Crystal	Space group	Case	Method	Remark	Result	experiment
face-centered cubic Ir	-	-	DFT (PBE)	-	lattice parameter along the a axis 3.872 angstrom; density 21.99 g/cm3; mean nearest-neighbour (NN) spacing 2.738 angstrom; average distance from Ir to its 12 nearest neighbors 2.738 angstrom	a = 3.839 Å (fcc, 298 K), density 22420 kg/m³ (fcc, 290 K)
rock-salt CdS	Fm3̄m	-	DFT (PBE)	-	V/N 20.8 Å^3/atom	CdS (F-43m): volume 24.81 Å³/atom (diffraction)
orthorhombic MoZr₂	Fmmm	-	RPBE	-	density of states within about 0.4 eV of the Fermi energy 1.280 states/eV per atom	-
SnSb₂Se₂Te₂	-	free-standing 2D crystal	PBE+D3(BJ)	-	ΔEf -0.18 eV/atom	-
InS	-	free-standing 2D crystal	optB88-vdW	-	VBM depth below vacuum 6.72 eV	-
HfZrS2SeTe	Cm	1 + 1 superlattice	r2SCAN+D3(BJ)	-	V/N 25.5 Å^3/atom	-
orthorhombic InAlGa₂Sb₄	Pmm2	m/n superlattice, m = 1, n = 1	SevenNet-0 (machine-learned potential)	-	GH 14.57 GPa; Young's modulus (Voigt–Reuss–Hill average) 39.05 GPa; VRH Poisson's ratio 0.340; Vickers hardness (empirical model) 2.201 GPa; longitudinal sound velocity vl (polycrystalline) 3.455 km/s; polycrystalline transverse sound velocity 1.702 km/s	-
SnSSe	-	sheet, two layers, turned 180°, Se over Sn	PBEsol+D3(BJ)+SOC	doubtful	VBM depth below vacuum 6.19 eV	-
GaInTe₂	-	free-standing 2D crystal, 180°-twisted bilayer with Te in the hollow position	SCAN	-	calculated lowest direct band-gap energy E_dir 1.017 eV	-
tetragonal SnTiSi₂Ge₄	P4̄2m	m/n superlattice, m = 1, n = 1	DFT-LDA	-	density of states within about 0.4 eV of the Fermi energy 0.337 states/eV per atom	-
monoclinic InGaScN₃	Pc	m/n superlattice, m = 2, n = 2	DFT (PBE)	doubtful: the cell isn't fully relaxed	V/N 14.2 Å^3/atom	-
NbSSe	R3m	-	DFT-LDA	-	density of states within about 0.4 eV of the Fermi energy 0.696 states/eV per atom	-
Co4NiPtCu2	P2/m	1 + 1 superlattice	SevenNet-l3i5 (machine-learned potential)	-	V/N 11.9 Å^3/atom	-
ZrTi	P-6m2	1 + 1 superlattice	DFT (PBEsol)	-	density 5.891 g/cm3; mean nearest-neighbour (NN) spacing 3.001 angstrom; lattice parameter along the a axis 3.053 angstrom; c 4.856 angstrom; average distance from Zr to its 12 nearest neighbors 3.027 angstrom; average distance from Ti to its 12 nearest neighbors 3.027 angstrom	-
NaSbSe2	Pmmn	-	DFT (PBE)	-	ΔEf -0.63 eV/atom	-
FeBr2	-	sheet	r2SCAN+rVV10	-	net spin moment 1.33 Bohr magnetons per atom	-
GeBiSbSe₄	-	free-standing 2D crystal, 2L, θ = 180°, Se aligned over a deeper Se atom	rev-vdW-DF2	-	lattice parameter along the a axis 4.040 angstrom; mean nearest-neighbour (NN) spacing 2.807 angstrom; distance between the outermost atomic planes 23.90 angstrom; spacing d between monolayer centers in the bilayer 13.34 angstrom	-
chalcopyrite InAgSe₂	I4̄2d	-	DFT (PBEsol)	-	ΔEf -0.37 eV/atom	formation enthalpy -241.8 kJ/mol
orthorhombic Co₃Mn	Pmm2	-	PET-OMat-S (machine-learned potential)	-	V/N 10.8 Å^3/atom	-
trigonal TiSeS	P3̄m1	m/n superlattice, m = 2, n = 2	r2SCAN+D3(BJ)	-	V/N 20.3 Å^3/atom	-
orthorhombic Na₂SiO₃	Cmc2₁	-	DFT (r2SCAN)	doubtful: it includes the strain energy of another functional's geometry	ΔEf -2.59 eV/atom	formation enthalpy -1518.8 kJ/mol (298 K)
monoclinic GaAlV₂Sc₂As₂	Pm	m/n superlattice, m = 1, n = 1	DFT (PBEsol)	-	average distance from Al to its 10 nearest neighbors 2.720 angstrom; average distance from Ga to its 10 nearest neighbors 2.719 angstrom	-
tetragonal GaPd₂LaSb	P4/nmm	m/n superlattice, m = 1, n = 1	PET-MAD-S 1.6 (machine-learned potential)	-	C11 127.8 GPa; C12 50.71 GPa; C13 76.50 GPa; C33 118.0 GPa; C44 -3.85 GPa; highest Γ-point phonon frequency of the simulation cell 198.7 cm-1	-
Ti2CoCu	P4/nmm	-	MS2	-	net spin moment 0.33 Bohr magnetons per atom	-